{"compound": "W3MoS8 (tungsten molybdenum sulfide)", "space_group": "P-6m2", "system": "-4.5% biaxial strain in (0001), no Poisson relaxation", "method": "PBE+D3(BJ)", "remark": "without LO-TO splitting", "maximum zone-center phonon frequency (no LO-TO splitting) [1/cm]": 485}
{"compound": "Pd2TeSe", "space_group": "P-6m2", "method": "SevenNet-l3i5 (machine-learned potential)", "cell volume per atom [A^3/atom]": 24.7}
{"compound": "In3Ag5O4 (indium silver oxide)", "space_group": "C2/m", "system": "P = 5 GPa", "method": "DFT (PBEsol)", "cell volume per atom [A^3/atom]": 15.6}
{"compound": "fluorite titania", "system": "P = 7.5 GPa", "method": "DFT (PBEsol)", "calculated bandgap [eV]": 1.09, "measured": "TiO2 (anatase, I41/amd) at ambient pressure: band gap 3.26 eV"}
{"compound": "CrTe2 (chromium ditelluride)", "system": "2D form", "method": "DFT (LDA)", "remark": "not the ground state", "net magnetic moment μ [Bohr magnetons per atom]": 0.79}
{"compound": "Sr2FeOsO6 (strontium iron osmium oxide)", "space_group": "P4/mmm", "method": "DFT (PBEsol)", "mean density of states in a window of roughly ±0.2 eV centred on EF [states/eV per atom]": 0.431, "spin polarization ratio near the Fermi energy [%]": 25.20, "maximum spin magnetic moment on a single atom [μ_B]": 4.073}
{"compound": "NaBe2BO3F2", "space_group": "R32", "method": "SevenNet-l3i5 (machine-learned potential)", "softest optical mode frequency at q = 0 (negative if unstable) [1/cm]": -73.31}
{"compound": "Ga4AlAs5 (gallium aluminum arsenide)", "space_group": "I-4", "system": "biaxially strained by -2.4% in the (001) plane", "method": "DFT (PBEsol)", "harmonic mean of the directional hole effective masses [mₑ]": 0.113, "average in-plane stress (tensile positive) [GPa]": -2.912}
{"compound": "Zr3Si3N8", "space_group": "P-6", "method": "DFT (PBE)", "CBM effective mass [mₑ]": 0.49}
{"compound": "CdAuP3 (cadmium gold phosphide)", "space_group": "C2/m", "method": "DFT (PBEsol)", "cell volume per atom [A^3/atom]": 19.8}
{"compound": "LaTeF", "space_group": "P4/nmm", "method": "DFT (PBEsol)", "ΔEf [eV/atom]": -2.73}
{"compound": "rock-salt silver(I) bromide", "space_group": "Fm-3m", "system": "P = 4 GPa", "method": "PBE0", "calculated minimum vertical band gap [eV]": 4.545, "measured": "AgBr (phase not stated) at ambient pressure: smallest direct gap 4.44 eV (4.2 K, exciton peak plus binding energy, optical absorption)"}
{"compound": "PbCuSe2 (lead copper selenide)", "space_group": "P4/mmm", "method": "DFT (LDA)", "mean density of states in a window of roughly ±0.2 eV centred on EF [states/eV per atom]": 0.569, "mean magnitude of the group velocity on the Fermi surface [10⁵ m/s]": 5.408}
{"compound": "Si2CGe", "space_group": "P3m1", "system": "uniaxially strained by -3.6% along [0001]", "method": "GFN1-xTB (tight binding)", "cell volume per atom [A^3/atom]": 16.3}
{"compound": "MgZnSe2 (magnesium zinc selenide)", "space_group": "R3m", "method": "DFT (PBEsol)", "static dielectric constant": 8.8}
{"compound": "β-AgMgSb", "method": "DFT (LDA)", "bulk elastic modulus [GPa]": 66}
{"compound": "tetragonal lanthanum oxychloride", "method": "PET-OMAD-S (machine-learned potential)", "cell volume per atom [A^3/atom]": 19.7, "measured": "volume 19.47 Å³/atom (293 K, diffraction)"}
{"compound": "Ga2AlSb3", "space_group": "I-4m2", "method": "DFT (PBEsol)", "softest optical mode frequency at q = 0 (negative if unstable) [1/cm]": 48.28}
{"compound": "CaSrTiZrO6", "space_group": "F-43m", "method": "DFT (PBEsol)", "softest optical mode frequency at q = 0 (negative if unstable) [1/cm]": -193.8, "ε∞ (isotropic average)": 5.353}
{"compound": "GaAl2Sb2As", "space_group": "P3m1", "method": "DFT (PBEsol)", "ΔEf [eV/atom]": -0.15}
{"compound": "VPtNi intermetallic", "space_group": "Imm2", "system": "biaxially strained by -1.2% in the (010) plane", "method": "DFT (PBE)", "longest Ni–X distance (X = first-shell neighbor) [Å]": 2.695, "strain along the (010) plane normal [%]": 1.595}
{"compound": "Pb2HgZnS4 (lead mercury zinc sulfide)", "space_group": "Cm", "system": "in the unit cell of Cd2HgZnS4", "method": "PBE0", "calculated minimum vertical band gap [eV]": 1.977}
{"compound": "rock-salt titanium monocarbide", "method": "rev-vdW-DF2", "cell volume per atom [A^3/atom]": 10.1, "measured": "volume 10.13 Å³/atom (diffraction)"}
{"compound": "LiAg3O2 (lithium silver oxide)", "space_group": "Ibam", "system": "sheared by +3.38% between the [010] and [001] axes", "method": "DFT (PBEsol)", "harmonic mean of the directional hole effective masses [mₑ]": 0.486, "strain energy per atom [meV atom⁻¹]": 1.241, "tangential stress [GPa]": 0.865}
{"compound": "tetragonal thallium monoselenide", "method": "DFT (r2SCAN)", "cell volume per atom [A^3/atom]": 29.2, "measured": "volume 28.02 Å³/atom (diffraction)"}
{"compound": "hcp titanium", "system": "uniaxially strained by +2.25% along [0001]", "method": "GFN1-xTB (tight binding)", "cell volume per atom [A^3/atom]": 18.5, "measured": "unstrained Ti (P63/mmc): volume 17.66 Å³/atom (diffraction)"}
{"compound": "SnSeS", "space_group": "P1", "method": "DFT (LDA)", "cell volume per atom [A^3/atom]": 23.1}
{"compound": "SnGe4Te5", "space_group": "Cm", "method": "DFT (PBEsol)", "calculated bandgap [eV]": 0.26}
{"compound": "ZrGe3O8", "space_group": "C222", "system": "biaxially strained by -2% in the (100) plane", "method": "DFT (PBEsol)", "CBM effective mass [mₑ]": 0.40}
{"compound": "Pd4Se", "space_group": "P-421c", "system": "+1% uniaxial strain along [001]", "method": "DFT (PBEsol)", "cell volume per atom [A^3/atom]": 15.4}
{"compound": "Bi4P", "space_group": "I4/mmm", "method": "DFT (PBE)", "ΔEf [eV/atom]": 0.25}
{"compound": "ZrO2", "space_group": "Fm-3m", "method": "DFT (LDA)", "GH [GPa]": 120.2, "E_Hill [GPa]": 314.0, "C11 [GPa]": 586.1, "C12 [GPa]": 112.9, "C44 [GPa]": 73.55, "measured": "Young's modulus 200 GPa (cubic, ceramic, 293 K), C11 410 GPa (cubic, single crystal), C12 110 GPa (cubic, single crystal, Y2O3-stabilised, 4-20 wt% Y2O3), C44 60 GPa (cubic, single crystal); ZrO2 (monoclinic, P21/c): shear modulus 97 GPa (polycrystal, extrapolated to zero porosity)"}